{"formula": "ZnBeS2", "sg": "P-4m2", "xc": "r2SCAN", "remark": "doubtful: two programs disagree under PBEsol", "average κL at 300 K [W/(m·K)]": 27.37, "directionally averaged lattice thermal conductivity at 300 K without isotope scattering [W/(m·K)]": 29.92}
{"formula": "bismuth thioiodide", "sg": "P21/m", "xc": "rVV10", "computed band gap [eV]": 1.28, "measured": "BiSI (Pnma): band gap 1.5 eV (powder, room-temperature diffuse reflectance)"}
{"formula": "manganese metagermanate ilmenite", "xc": "rigid-ion Morse (force field)", "minimum optical phonon frequency ω_min at the Γ point (imaginary modes negative) [cm^-1]": 170.2}
{"formula": "Pd2IrNb3", "sg": "P4/mmm", "xc": "vdW-DF2", "V/N [Å³ per atom]": 17.5}
{"formula": "InAlPAs", "sg": "R3m", "case": "+1% biaxial strain in the (0001) plane", "xc": "PBEsol on HSE06 bands + SOC", "remark": "doubtful", "μp normal to the strained plane at 300 K [cm2/V·s]": 149.9}
{"formula": "Sc2GeO5", "sg": "Cmc21", "xc": "r2SCAN", "V/N [Å³ per atom]": 12.0, "measured": "Sc2GeO5 (C2/c): volume 12.69 Å³/atom (diffraction)"}
{"formula": "ZrSr6O8", "sg": "Fm-3m", "xc": "MACE-MPA-0 (machine-learned potential)", "formation energy [eV/atom]": -3.03}
{"formula": "ordered AgCdI1.5Cl1.5", "sg": "Cm", "xc": "r2SCAN", "G_VRH [GPa]": 4.79, "Young's modulus (Voigt–Reuss–Hill average) [GPa]": 13.38, "highest phonon frequency at q = 0 for the cell used in the calculation [cm^-1]": 192.9, "energy of mixing ΔE_mix (reference states: AgCdCl3 and AgCdI3, both in space group C2/m) [meV per atom]": 33.26, "ν (Hill average)": 0.398, "longitudinal wave speed cL in a polycrystal [km/s]": 2.361}
{"formula": "La2PdAl6", "sg": "P-3m1", "xc": "PET-MAD-S 1.6 (machine-learned potential)", "remark": "without LO-TO splitting", "highest-frequency Γ mode without LO–TO splitting [cm^-1]": 278}
{"formula": "Zn5CdMgSe7", "sg": "R3m", "xc": "HSE06", "minimum optical phonon frequency ω_min at the Γ point (imaginary modes negative) [cm^-1]": 24.67}
{"formula": "Pb2Lu2O7", "sg": "Fd-3m", "xc": "PBEsol", "minimum optical phonon frequency ω_min at the Γ point (imaginary modes negative) [cm^-1]": 71.36, "linear birefringence (e-ray index minus o-ray index)": 0.000}
{"formula": "PtSSe", "sg": "C2/m", "case": "(100)-plane biaxial strain: -1.2%", "xc": "vdW-DF-cx", "E_strain [meV per atom]": 3.563, "mean in-plane normal stress in the tension-positive convention [GPa]": -2.221}
{"formula": "Sn2HfS6", "sg": "R-3", "xc": "LDA", "remark": "doubtful: it includes the strain energy of another functional's geometry", "formation energy [eV/atom]": -0.83}
{"formula": "ordered Hf0.5Zr0.5O2", "sg": "Cmmm", "case": "at 6 GPa", "xc": "LDA", "V/N [Å³ per atom]": 12.0}
{"formula": "Tl3Pd2", "sg": "P-3m1", "case": "(10-10)-plane biaxial strain: -2.4%", "xc": "vdW-DF", "remark": "without LO-TO splitting", "highest-frequency Γ mode without LO–TO splitting [cm^-1]": 138}
{"formula": "Ir5Al4Ge", "sg": "P4/mmm", "case": "+2% uniaxial strain along [110]", "xc": "PBEsol", "remark": "doubtful: the k-mesh, or the interpolation on it, may be too coarse; without LO-TO splitting", "highest-frequency Γ mode without LO–TO splitting [cm^-1]": 432}
{"formula": "YNa2SbTe4", "sg": "P2/m", "xc": "PBEsol", "formation energy [eV/atom]": -0.87}
{"formula": "ordered Mg0.5Hg0.5C2N2S2", "sg": "I-4", "xc": "evGW@r2SCAN", "computed band gap [eV]": 5.26}
{"formula": "AuCaSi", "sg": "P-6m2", "xc": "optPBE-vdW", "V/N [Å³ per atom]": 21.4}
{"formula": "Ruddlesden-Popper Ba2SnO4", "sg": "I4/mmm", "case": "+1.5% uniaxial strain along [100]", "xc": "G0W0+BSE", "binding energy E_bind of the lowest momentum-direct exciton [eV]": 0.514, "energy of the lowest optically active exciton [eV]": 4.759, "n(589 nm) with excitonic effects": 2.018}
{"formula": "cubic TiS2", "sg": "Fd-3m", "case": "-2.25% biaxial strain in the (110) plane, other dimensions held", "xc": "PBEsol", "minimum optical phonon frequency ω_min at the Γ point (imaginary modes negative) [cm^-1]": 97.37}
{"formula": "ordered Ba0.25Ca0.75Pb2", "sg": "R32", "xc": "HISS", "computed band gap [eV]": 0.00}
{"formula": "MgCdZn2Se2S2", "sg": "C2", "xc": "LMBJ", "computed band gap [eV]": 3.13}
{"formula": "BiSrBaI", "sg": "R3m", "xc": "PBEsol", "remark": "without LO-TO splitting", "highest-frequency Γ mode without LO–TO splitting [cm^-1]": 118}
{"formula": "ordered Mg0.5Zn0.25Cd0.25Te", "sg": "I-4", "xc": "PBEsol", "minimum optical phonon frequency ω_min at the Γ point (imaginary modes negative) [cm^-1]": 44.58, "mean high-frequency relative permittivity": 7.012, "direction-averaged n(0)": 2.648, "linear birefringence (e-ray index minus o-ray index)": 0.014}
{"formula": "GaSb4As5", "sg": "Cm", "xc": "PBEsol", "formation energy [eV/atom]": 0.07}
{"formula": "Ru3WSi4", "sg": "R3", "xc": "LDA", "average DOS within approximately ±0.2 eV of the Fermi level [states/eV per atom]": 0.570}
{"formula": "Ti3AgN", "sg": "P63/mmc", "xc": "PBEsol", "average DOS within approximately ±0.2 eV of the Fermi level [states/eV per atom]": 0.863, "G_VRH [GPa]": 76.51, "Young's modulus (Voigt–Reuss–Hill average) [GPa]": 195.8, "C11 [GPa]": 268.0, "C12 [GPa]": 95.52, "C13 [GPa]": 76.18}
{"formula": "BaTiNb2O8", "sg": "P-3m1", "case": "-3% uniaxial strain along [11-20]", "xc": "r2SCAN", "remark": "without LO-TO splitting", "highest-frequency Γ mode without LO–TO splitting [cm^-1]": 974}
{"formula": "ZrGaInAl", "sg": "Pmmm", "xc": "r2SCAN", "V/N [Å³ per atom]": 18.9}
{"formula": "Fe4Mo", "sg": "I4/m", "xc": "r2SCAN", "remark": "doubtful", "formation energy [eV/atom]": 0.08}
{"formula": "NiCoZrHf", "sg": "Amm2", "case": "(001)-plane biaxial strain: +1%", "xc": "AM05", "average DOS within approximately ±0.2 eV of the Fermi level [states/eV per atom]": 0.806, "⟨vF⟩ [10⁵ m/s]": 3.038}